According to rVV10, CsCl-type LuPd in Pm-3m has an energy of formation of -0.92 eV/atom.
At the r2SCAN level, beta-NaFeO2-type lithium thiogallate shows a lattice constant a of 6.533 Å, a lattice constant b of 7.868 Å and a lattice constant c of 6.247 Å. Experimentally, LiGaS2 (Pna21) has a = 6.513, b = 7.863, c = 6.218 Å (diffraction, on the paper's own axes).
According to rev-vdW-DF2, Fe₃Al₂Si₃O₁₂ garnet has a spin moment of Fe of 3.45 μB.
According to optB86b-vdW, fcc Ir in Fm-3m has a lattice constant a of 3.853 Å. Experiment gives it a = 3.839 Å (293 K).
According to SCAN, corundum-type V2O3 in R-3c has a bulk modulus of 217 GPa. Experimentally, it has a bulk modulus of 171 GPa (karelianite, isothermal, pressure derivative assumed 4, high-pressure XRD).
According to vdW-DF2, yttrium scandium aluminum garnet (Y₃Sc₂Al₃O₁₂) in Ia3̄d, No. 230 has a volume of 12.4 Å³/atom. Experiment gives it a volume of 11.55 Å³/atom (diffraction).
At the revPBE level, Na₂Ti₂Sb₂O in I4/mmm, No. 139 shows an energy of formation of -1.04 eV/atom.
According to r2SCAN+D3, Ca3Ga3TaSi2O14 in P321 has a lattice constant a of 8.068 Å and a lattice constant c of 4.967 Å. Experiment gives Ca3Ga3TaSi2O14 (P321) a = 8.112, c = 4.986 Å (diffraction).
At the r2SCAN+D3 level, Cr₂₃C₆ in Fm3̄m, No. 225 shows an energy of formation of 0.07 eV/atom. When it is measured, the formation enthalpy is -328.44 kJ/mol, or -0.11738 eV/atom (298 K).
At the LAK level, Cs₂AgF₄ in Cmce, No. 64 shows a volume of 21.3 Å³/atom. Experimentally, Cs2AgF4 (I4/mmm) has a volume of 21.27 Å³/atom (diffraction).
At the LDA level, Sn2P2S6 in Pc shows a computed band gap of 1.32 eV.
According to LAK, Ti3SiC2 in P63/mmc has a bulk modulus of 196 GPa. As measured, it has a bulk modulus of 206 GPa (diamond-anvil cell XRD).